[TASK] Cs2SrZnBi2 intermetallic (P-4m2, No. 115): conduction-band effective mass = 0.19 m_0
[LDA] Au2Bi2O2SSe (P4mm, No. 99): atomic volume = 18 Å³/atom
[r2SCAN] barium thallium vanadium oxide Ba2TlVO6 (I4/m, No. 87) (remark: doubtful): εs = 90
[r2SCAN] ordered LiGaSe1.5Te0.5 (C2, No. 5), under biaxial strain of +2% in the (010) plane: εs = 9
[r2SCAN] titanium ruthenium silicide Ti2RuSi2 (Immm, No. 71), under biaxial strain of +0.8% in the (001) plane: longest center-to-vertex distance in the Ru coordination polyhedron = 2.361 Å, lattice strain Δd/d0 of the (001) planes = -0.456 %
[B1WC] Ga4CN2O (I-42m, No. 121), with the lattice vectors of Al4CN2O: computed lowest direct bandgap = 3.326 eV
[r2SCAN+D3(BJ)] PF3 (Ama2), at 2 GPa (remark: doubtful): atomic volume = 15 Å³/atom
[GW (G0W0@PBEsol)] AuAl intermetallic (P-6m2, No. 187): density of states N(E) averaged over approximately EF ± 0.2 eV = 0.286 states/eV per atom, mean magnitude of the group velocity on the Fermi surface = 11.54 10⁵ m/s
[PBEsol] titanium iron boride TiFeB2 (Amm2, No. 38): density of states N(E) averaged over approximately EF ± 0.2 eV = 0.481 states/eV per atom, mean magnitude of the group velocity on the Fermi surface = 2.674 10⁵ m/s, near-EF spin polarization = 19.18 %, Voigt–Reuss–Hill shear modulus = 173.5 GPa, VRH-averaged elastic modulus E = 419.4 GPa, largest atomic spin magnetic moment = 1.638 μ_B
[HSE06] tantalum niobium nitride TaNbN (P4/nmm, No. 129): density of states N(E) averaged over approximately EF ± 0.2 eV = 0.453 states/eV per atom, Voigt–Reuss–Hill shear modulus = 120.2 GPa, VRH-averaged elastic modulus E = 315.3 GPa, second-order elastic constant C11 = 478.8 GPa, second-order elastic constant C12 = 176.1 GPa, second-order elastic constant C13 = 196.2 GPa
[PBEsol] NiAs-type MgTe (P63/mmc), -1.5% biaxial strain in the (11-20) plane: energy difference ΔE with respect to the unstrained lattice = 3.315 meV atom⁻¹, half-trace of the in-plane stress tensor (compression negative) = -1.386 GPa
[HSE06+D3] CO2 (Pa-3, No. 205), P = 4 GPa (remark: without LO-TO splitting): highest phonon wavenumber at q = 0 (without LO–TO splitting) = 2478 cm⁻¹ [measured: CO2 (alpha-CO2 (cubic), Pa-3): highest zone-centre phonon = 2344 cm⁻¹ (film, 65 K, infrared transmission spectroscopy)]